Calculated properties

- SnSSe in R3m, -0.8% uniaxial strain along [1-100]: PBE0@PBE calculated Eg 1.76 eV; vs lab value: SnSSe (alloy, P-3m1): band gap 1.59 eV (nanostructure, diffuse reflectance)
- rock-salt ZrN in Fm-3m, at 2.5 GPa: DFT (PBEsol) calculated Eg 0.00 eV; vs lab value: ZrN (Fm-3m) at ambient pressure: band gap 0 eV (a metal, no gap)
- K3TaNb2O9 in Cm, (001) in-plane biaxial strain of +3%: DFT (PBEsol) maximum first-shell bond length around oxygen 2.270 Å, lattice strain perpendicular to the (001) planes -2.055 %
- SrLa in R-3m: MS2 (remark: doubtful: it includes the strain energy of another functional's geometry) formation energy 0.20 eV atom⁻¹
- alpha-disodium disulfide: revPBE (remark: doubtful: it includes the strain energy of another functional's geometry) total energy with respect to the P63/mmc structure 6.10 meV per atom
- Hf2VS6, sheet: DFT (LDA) electronic DOS in a window of about ±0.2 eV centered on the Fermi energy 0.467 states/eV per atom, near-EF spin polarization 74.91 %, largest single-site spin moment (m_max) 0.886 μB
- Co10NiAg in P3m1: PET-OMat-S (machine-learned potential) cell volume per atom 11.5 Å^3/atom
- CdMgSSe in P3m1: DFT (PBE) formation energy -0.99 eV atom⁻¹